Computed values

| formula | symmetry | case | theory | remark | result | experiment |
|---|---|---|---|---|---|---|
| body-centered cubic nickel | - | - | DFT (PBEsol) | - | mean atomic volume 10 Å^3/atom | Ni (Fm-3m): volume 10.94 Å³/atom (diffraction) |
| gamma-MoNi₃ | - | +1.6% isotropic strain within the (001) plane | HSEsol | - | mean atomic volume 11 Å^3/atom | unstrained MoNi3 (Pmmn): volume 11.90 Å³/atom (diffraction) |
| Ga₄Ge₄Te₃S | Pm | - | r²SCAN+D3(BJ) | - | E_form -0.3 eV atom⁻¹ | - |
| Hf₃Pd | Pm3̄n | - | r²SCAN+rVV10 | - | density of states within about 0.2 eV of the Fermi energy 1.109 states/eV per atom | - |
| Tl₅Br₄I | C2/m | -1.5% isotropic strain within the (001) plane | PET-OMAD-S (machine-learned potential) | - | strain energy E_s 1.007 meV atom⁻¹; avg. in-plane stress (+ = tension) -0.297 GPa | - |
| Cd₃Sn₃S₄Se₂ | C2/m | - | N12-SX | - | calculated bandgap energy 0.6 eV | - |
| YVNi₂Sn₂ | R3m | - | DFT (r2SCAN) | - | conduction-band effective mass 0.73 m0 | - |
| MgZrIrRh | P4̄2m | - | DFT (LDA) | doubtful: it includes the strain energy of another functional's geometry | E_form -0.7 eV atom⁻¹ | - |